Computed values

formula & space group & case & theory & remark & result & experiment \\
\hline
NaSb & P2$_1$/c, monoclinic & under biaxial strain of -0.8% in the (100) plane & r²SCAN+rVV10 & - & conduction-band effective mass 0.29 m0 & - \\
BaHfTi$_2$O$_7$ & Imma, orthorhombic & at 8 gigapascals & r²SCAN+rVV10 & doubtful: the result may have an error that comes from the set-up or the analysis & reciprocal of the direction-averaged inverse hole effective mass 0.706 m0 & - \\
TlCdI3 & Cmcm & on the lattice of TlGeI3 & HSE06@PBE & - & calculated energy band gap 2.8 eV & - \\
Li$_2$AuGe & F$\bar{4}$3m, cubic & - & r²SCAN & - & volume per atom 15 Å3/atom & volume 14.68 Å³/atom (diffraction) \\
ZnCd & Pm-3m & at 1 GPa & GGA-PBE & - & volume per atom 19 Å3/atom & - \\
Mg$_6$SeTe$_5$ & P3m1, trigonal & - & LDA & - & volume per atom 32 Å3/atom & - \\
ZrO$_2$ & C2/m, monoclinic & - & GGA-PBEsol & doubtful & formation energy per atom -3.4 eV per atom & ZrO2 (monoclinic, P21/c): formation enthalpy -263.1 kcal/mol, or -3.803 eV/atom (298 K) \\
PbCdCl$_4$ & P2/m, monoclinic & - & rev-vdW-DF2 & - & average nearest-neighbor distance at the 3-coordinate Cl site 2.789 Å & - \\
BaSrTiSnO$_6$ & I$\bar{4}$, tetragonal & - & r²SCAN & doubtful: it includes the strain energy of another functional's geometry & formation energy per atom -3.0 eV per atom & - \\
NaMo$_2$O$_4$ & I4$_1$/amd, tetragonal & - & GGA-PBE & - & highest spin moment of any atom 1.168 μ_B & - \\
Mo & Fm-3m & - & MACE-MPA-0 (machine-learned potential) & - & volume per atom 16 Å3/atom & Mo (Im-3m): volume 15.57 Å³/atom (diffraction) \\
NiBi2 & C2/m & -0.8% biaxial strain in the (001) plane & GGA-PBEsol & - & DOS near E$_F$ (about ±0.2 eV) 0.488 states/eV per atom & - \\
In$_4$Se$_3$S & - & isolated sheet & HSE06@PBE & - & calculated minimum vertical band gap 2.352 eV & - \\
SnO$_2$ & C2, monoclinic & - & LDA & doubtful: it includes the strain energy of another functional's geometry & formation energy per atom -1.5 eV per atom & SnO2 (rutile, P42/mnm): formation enthalpy -138.8 kcal/mol \\
AuTe2Cl & Cmcm & at 1 GPa & PET-OMat-S (machine-learned potential) & - & volume per atom 27 Å3/atom & AuTe2Cl (Cmcm) at ambient pressure: volume 26.16 Å³/atom (diffraction) \\
BaCa$_2$Ti$_3$O$_9$ & Cmmm, orthorhombic & at 1.5 gigapascals & LDA & - & calculated energy band gap 1.8 eV & - \\